rhombohedral In4GaAsSb4 [No. 160], P = 1.5 GPa
functional: HSE
theoretical E_g: 0.0 eV

Ag2TiInO4 [C2/m]
functional: N12
remark: not the ground state
theoretical E_g: 0.0 eV

trigonal SnBi4Se7 [No. 164], using the SnBi4S7 cell parameters
functional: revTPSS
remark: doubtful: the gap is so narrow that the bands may be crossed or inverted
theoretical E_g: 0.1 eV

tetragonal MgHfSb [No. 129]
functional: rSCAN
V/N: 23 A^3/atom

LuRu2B2 [I4/mmm]
functional: SevenNet-l3i5 (machine-learned potential)
remark: doubtful: this method may have relaxed the cell to another structure than the given one
C44: 94.06 GPa

KCdYF6 [P312]
functional: optB88-vdW
formation energy per atom: -3.4 eV atom⁻¹

ScAgPtZn [F-43m]
functional: HSE
bulk elastic modulus: 122 GPa

delafossite AgAlO2 [No. 166]
functional: WC
theoretical lowest direct bandgap: 2.794 eV

tetragonal ScZr2Al [No. 123]
functional: r²SCAN
remark: without LO-TO splitting
maximum zone-center phonon frequency (no LO-TO splitting): 290 cm^-1

cubic GaO [No. 216]
functional: SCAN
V/N: 14 A^3/atom

tetragonal Mg2ScPd3 [No. 123]
functional: r²SCAN
D(E) averaged from about 0.2 eV below to about 0.2 eV above E_F: 0.444 states/eV per atom

rhombohedral KAlSbH [No. 160], +2% equibiaxial strain in (0001), other strain components zero
functional: HSE
theoretical lowest direct bandgap: 2.387 eV

CaGaAsO [P63mc]
functional: MS-PBEl
electron effective mass: 0.12 m0

Si2Sb2Te3Se3 [P1]
functional: optPBE-vdW
m_h* (harmonic average over directions): 0.715 m0
maximum zone-centre phonon frequency ω_max of the modelled cell: 492.4 cm^-1
mixing energy relative to SiSbTe3 and SiSbSe3 in the R-3 structure: 4.029 meV/atom

monoclinic InSbO4 [No. 14]
functional: GGA-PBEsol
remark: doubtful
static k value: 13

In2AlN3 [I-4m2], -0.75% biaxial strain in the (001) plane
functional: GW (G₀W₀@r2SCAN)
theoretical lowest direct bandgap: 1.422 eV

monoclinic PdPtAuCu2 [No. 8], P = 5 GPa
functional: PET-OMat-S (machine-learned potential)
remark: without LO-TO splitting
maximum zone-center phonon frequency (no LO-TO splitting): 210 cm^-1

Sr2GeO4 [P21/m]
functional: r²SCAN
remark: without LO-TO splitting
maximum zone-center phonon frequency (no LO-TO splitting): 748 cm^-1

anti-NiAs-type NbN, P = 5 GPa
functional: r²SCAN
C13: 180.4 GPa
C33: 698.9 GPa
C44: 223.3 GPa
Poisson's ratio ν_H in the Hill approximation: 0.241
polycrystalline longitudinal sound velocity: 8.785 km s⁻¹
transverse wave speed c_T in a polycrystalline solid: 5.133 km s⁻¹
observed: NbN (hexagonal epsilon-NbN, P63/mmc) at ambient pressure: Poisson's ratio 0.272 (ceramic, 300 K, ultrasonic interferometry), longitudinal speed of sound 8.77 km/s (ceramic, 300 K, ultrasonic interferometry), transverse speed of sound 4.91 km/s (ceramic, 300 K, ultrasonic interferometry)

tetragonal W3Ge [No. 123]
functional: r²SCAN
D(E) averaged from about 0.2 eV below to about 0.2 eV above E_F: 0.693 states/eV per atom
average Fermi velocity: 4.977 10⁵ m/s
direction-averaged Drude plasma frequency: 6.479 eV
bare in-plane plasma frequency ω_p,ab: 6.312 eV
Drude plasma energy ħω_p along the c axis: 6.800 eV
ρ_0λ averaged over transport directions: 7.519 10⁻¹⁶ Ω m²

rutile SnO2 [P42/mnm]
functional: optB88-vdW
theoretical E_g: 0.7 eV
observed: band gap 3.5 eV (approximate)

monoclinic Ca2LuWO6 [No. 12], using the Sr2LuWO6 cell parameters
functional: PET-OMAD-S (machine-learned potential)
wavenumber of the lowest-lying optical phonon at the Brillouin zone centre (negative if imaginary): 74.12 cm^-1

spinel CuGa2O4 [Fd-3m]
functional: r²SCAN
remark: doubtful: the cell's symmetry or starting geometry may have kept it from a lower structure
density: 6.156 g/cm³
observed: density 6.17 g/cm³ (spinel, X-ray density)

tetragonal GeSi6C [No. 111], using the SnSi6C cell parameters
functional: rMGGAC
theoretical E_g: 0.0 eV

monoclinic Al4SeS5 [No. 8]
functional: rVV10
V/N: 21 A^3/atom

trigonal PbRuTeO6 [No. 149]
functional: r2SCAN+SOC
maximum local spin moment: 1.490 Bohr magnetons
maximum absolute local orbital moment: 0.032 Bohr magnetons

orthorhombic ZrWB4 [No. 71]
functional: HSE
V/N: 9 A^3/atom

orthorhombic InGaPSb [No. 25]
functional: r2SCAN+D4
formation energy per atom: -0.2 eV atom⁻¹

Mg2SiGeP4 [I-4]
functional: r²SCAN
density: 2.644 g/cm³
mean nearest-neighbor separation: 2.335 Å
unit-cell parameter a: 5.744 Å
unit cell dimension c: 10.40 Å
average of the 4 shortest interatomic distances from the P site: 2.418 Å

trigonal Ga5In3N8 [No. 156]
functional: r²SCAN
remark: without LO-TO splitting
maximum zone-center phonon frequency (no LO-TO splitting): 725 cm^-1

L12 PtPd3 [No. 221]
functional: LDA
remark: without LO-TO splitting
maximum zone-center phonon frequency (no LO-TO splitting): 231 cm^-1

monoclinic MgCdZn2Se3S [No. 8]
functional: CAM-B3LYP
theoretical E_g: 5.0 eV